formula	symmetry	system	method	remark	result	observed
CaZnO2	P3121	(10-10) surface, 6.3 Å film	HISS	-	electron affinity 1.80 eV	-
CaYNi2As2	P-3m1, #164	neutral arsenic vacancy (V_{As}), periodic cell with 24 atoms	HSE06	-	density of states within about 0.4 eV of the Fermi level 0.317 states/eV per atom	-
Li2O	-	(311) film, about 14 Å thick, with Na for the outermost Li	HSEsol	-	computed band gap 2.47 eV	-
TiNbVSn	F-43m, #216	neutral niobium-on-titanium antisite (Nb_{Ti}), 32 atoms per supercell, pure elements as reference	r2SCAN	doubtful	formation energy 0.91 eV	-
NbZn2Ga	P4/mmm	neutral Zn-on-Nb antisite, 32-atom cell	HSE06	-	density of states within about 0.4 eV of the Fermi level 0.221 states/eV per atom	-
InGa2AlSb4	P-42m	Sn substituting for Ga, 1 in 8	BEEF-vdW	doubtful: it includes the strain energy of another functional's geometry	substitution energy 0.70 eV	-
IrAgCu2Al4	P3m1, #156	neutral aluminum-on-copper antisite (Al_{Cu}) (13-fold site), 32 atoms per supercell, pure elements as reference	HSE06	doubtful: it includes the strain energy of another functional's geometry	formation energy 0.33 eV	-
TiRu2Si	-	(110) film, about 15 Å thick, with Pb for the outermost Si	PBEsol	-	density of states within about 0.2 eV of the Fermi level 0.482 states/eV per atom	-
In2Sn5	Immm, #71	(100) surface plane, 5.0 Å thick film	WC	doubtful: it includes the strain energy of another functional's geometry	surface energy 0.46 J/m2	-
LaZnIn	P63mc, #186	magnesium atom occupying a zinc lattice site (Mg_{Zn}), 1/8 substitution	LDA	doubtful: it includes the strain energy of another functional's geometry	substitution energy 0.35 eV	-
PuBr3	Cmcm, #63	2D sheet, 2-layer stack	rVV10	doubtful	density of states within about 0.2 eV of the Fermi level 1.374 states/eV per atom; spin polarisation near the Fermi level 100 %	-
BaCaSn2O6	Pmn21	neutral O vacancy (site 2 of 4), 40-atom cell, from the pure elements	PBEsol	-	formation energy 4.18 eV	-
ordered Zr0.4Ti0.6N	Immm, #71	neutral titanium vacancy (V_{Ti}) (site 1 of 2), periodic cell with 50 atoms	PBEsol	-	density of states within about 0.4 eV of the Fermi level 0.372 states/eV per atom	-
LaScO3	P21/m, #11	(001) surface plane, 12.8 Å thick film	HSE06	-	computed smallest direct gap 4.816 eV	bulk LaScO3 (Pnma): band gap 6.0 eV (onset of optical conductivity)
FeIr2Rh	I4/mmm, #139	-	PBEsol	-	formation energy -0.04 eV/atom	-
Tl2RuCl2Br4	C2/m, #12	(110) surface plane, 17.0 Å thick film	r2SCAN	-	net magnetic moment 0.22 μB/atom	-
Cu2NiZnTe4	I-42m, #121	selenium atom occupying a tellurium lattice site (Se_{Te}), 1/16 substitution	r2SCAN	-	density of states within about 0.4 eV of the Fermi level 0.681 states/eV per atom	-
CoCu	R-3m, #166	(10-11) surface plane, 8.5 Å thick film	r2SCAN	-	net magnetic moment 0.90 μB/atom	-
TiMo2VS8	P3m1, #156	-	r2SCAN+D3(BJ)	-	density of states within about 0.4 eV of the Fermi level 0.195 states/eV per atom; spin polarisation near the Fermi level -19.48 %; largest spin moment on one atom 0.981 μB	-
CaSc4Ni5	P4/mmm	(110) surface, 6.7 Å film	LDA	doubtful: it includes the strain energy of another functional's geometry	surface energy 1.48 J/m2	-
Ta5Nb2Ni6	-	slab cut parallel to the (10-11) plane, ≈8-Å-thick layer with the outermost Nb substituted by V, indices in the ordered crystal's lattice basis	HSE06	-	computed band gap 0.00 eV	-
Ti6Rh7Al16	Fm-3m	Zr substituting for Ti, 1 in 6	PBEsol	-	substitution energy -0.49 eV	-
TaAlB	Cmcm	(001) surface, 6.2 Å film	HISS	doubtful: it includes the strain energy of another functional's geometry	surface energy 2.75 J/m2	-
SrPtAuIn	R3m	-	r2SCAN	-	lattice constant a 4.677 Å; lattice constant c 15.62 Å	-
RuAsSe	P21/c, #14	(001) surface plane, 8.5 Å thick film	PBEsol	-	surface energy 1.04 J/m2	-
Mo2Co3Si4	Imm2, #44	(010) surface plane, 17.3 Å thick film	PBEsol	-	work function 4.65 eV	-
D022 TaAl3	-	manganese atom occupying a tantalum lattice site (Mn_{Ta}), dopant: Mn, 11.1%	PBEsol+DMFT	-	largest lasting moment of a d shell in the paramagnet 2.206 μB; largest instantaneous moment of a d shell 2.682 μB	-
RbK2OsO4	I-4m2, #119	-	MACE-MPA-0+D3(BJ) (machine-learned potential)	-	volume 18.1 Å³/atom	-
RbNaIrF6	P312, #149	neutral lithium in an interstitial position (Li_{i}), 27 atoms per supercell, pure elements as reference	r2SCAN+D3(BJ)	-	formation energy -3.52 eV	-
ordered CdS0.4Te0.6	Imm2, #44	neutral tellurium vacancy (V_{Te}) (site 1 of 2), 30 atoms per supercell, pure elements as reference	r2SCAN	-	formation energy 2.69 eV	-
BaCa2P2	P-3m1, #164	(10-11) surface plane, 10.8 Å thick film	PBEsol	-	computed band gap 1.35 eV	-
Nb4VTl	Amm2, #38	-	r2SCAN	-	volume 17.9 Å³/atom	-